First-principles data

UMoO4 (No. 65); r2SCAN+U; minimum molybdenum–oxygen bond distance d_min 2.11 Å; minimum uranium–oxygen bond distance d_min 2.11 Å
Na6Co(SO4)4·4H2O (No. 2); r2SCAN+U; ⟨V_Bader⟩(Na) 8.6 Å3; ⟨V_Bader⟩(Co) 9.4 Å3; ⟨V_Bader⟩(H) 1.7 Å3; ⟨V_Bader⟩(S) 3.4 Å3; ⟨V_Bader⟩(O) 16.3 Å3
Cr3P (No. 82); r²SCAN; ⟨V_Bader⟩(Cr) 11.6 Å3; ⟨V_Bader⟩(P) 16.7 Å3
LaNiCuGa (R3m); r²SCAN; optical absorption per unit volume of a small spherical particle in water between 400 and 700 nm 22 μm²/μm³; optical absorption per unit volume of a small spherical particle in water between 700 and 1350 nm 5.4 μm²/μm³
Sr3Sb4 (No. 43); r2SCAN+rVV10; distance to the convex hull 11 meV atom⁻¹; cohesive energy 3.44 eV atom⁻¹; mass density 5.15 g cm⁻³; formation energy with SOC -1.016 eV atom⁻¹
Sc4HfN4 (R-3m); r²SCAN; electron population outside the atomic regions per formula unit 0.68
YZn3Ga2 (No. 12); r²SCAN; reflectance at 450 nm 59 %; reflectance at 550 nm 58 %; reflectance at 633 nm 59 %; reflectance at 650 nm 59 %
KCuPu2Te4 (Cmcm); HSE; calculated minimum direct band gap 1.43 eV
Cs2CeSnSe4 (No. 10); r2SCAN+rVV10; ⟨V_Bader⟩(Cs) 38.3 Å3; ⟨V_Bader⟩(Ce) 20.2 Å3; ⟨V_Bader⟩(Sn) 24.1 Å3; ⟨V_Bader⟩(Se) 37.0 Å3
LaY2Zr (No. 160); r²SCAN; lightness (L*) 82; redness (a*) 1; b* value 1; CIELAB chroma 1
C26H20N2S6 (No. 2); HSE; calculated minimum direct band gap 1.07 eV; calculated electronic band gap Eg with SOC included 1.07 eV
MgCoGeO4 (No. 74); r2SCAN+U; Neel temperature 13 K; TMF 21 K; ΘCW -38 K; magnon bandwidth W 4.7 meV; maximum magnon velocity 2.4 km/s; lowest magnon velocity 1.2 km/s
Rb2Cd2(SO4)3 (P213); r²SCAN; Pugh ratio (K/G) 1.68; longitudinal speed of sound 4.07 km/s; transverse sound velocity 2.35 km/s; average sound velocity 2.60 km/s; θD 316 K; glass limit of κ_lat 0.81 W/(m K)
Ca2PtAu2 (No. 12); r²SCAN; absorptive part of the interband relative permittivity at 3 eV 9.6; absorptive part of the interband relative permittivity at 5 eV 5.4
sodium iron trifluoride (NaFeF3) (No. 63); r2SCAN+U; Neel temperature 27 K; TMF 57 K; ΘCW -15 K; magnon bandwidth W 10 meV; maximum magnon velocity 2.6 km/s; lowest magnon velocity 0.24 km/s [observed: Néel temperature 48 K; NaFeF3 (Pnma): Curie-Weiss temperature -124 K (from the magnetic susceptibility, on a powder)]
barium silicofluoride (BaSiF6) (No. 166); HSE; calculated band-gap energy 10.17 eV
Ti4Fe3Pd (No. 123); r²SCAN; unscreened Drude plasma frequency ħω_p 4.96 eV; smallest principal Drude plasma energy ħω_p 4.88 eV; lowest plasmon energy ħω_pl 14.20 eV; plasmonic quality factor −ε1/ε2 at 633 nm 0.13; fraction of incident sunlight absorbed by an opaque specimen 42 %; daylight transmission at 10 nm thickness 26 %
MnScWO6 (No. 102); r2SCAN+U; magnitude of the Sc quadrupole coupling constant 7.61 MHz; highest nuclear quadrupole resonance frequency of scandium 1.63 MHz; EFG tensor eigenvalue Vzz for W -23.5 ×10²¹ V/m²; EFG asymmetry parameter η at the W site 0.67
Tl2RuCl4F2 (C2/m); r2SCAN+rVV10; total magnetic moment per atom 0.00 μ_B/atom
YScMg2 (No. 123); r²SCAN; spectral width of the indefinite-permittivity range 0.00 eV; mean imaginary part of the interband dielectric function from 800 to 2500 nm 21
Co4Si5 (No. 11); r²SCAN; Co 3d projected DOS at the Fermi level (states/eV per Co atom) 0.29; Si 3p projected DOS at the Fermi level (states/eV per Si atom) 0.085
CsAmCl6 (No. 166); r2SCAN+rVV10; electron effective mass in the ab plane 3.4 m₀; effective electron mass in the c direction 1.6 m₀
Zr2CoNi (P21/m); r²SCAN; Zr 4d orbital occupancy per atom 3.2; EF-referenced center of mass of the occupied Zr 4d partial DOS -2.15 eV; Co 3d orbital occupancy per atom 7.9; EF-referenced center of mass of the occupied Co 3d partial DOS -1.88 eV; Ni 3d orbital occupancy per atom 8.8; EF-referenced center of mass of the occupied Ni 3d partial DOS -2.28 eV
Ag7S2BrCl2 (No. 44); HSE; calculated band-gap energy 1.58 eV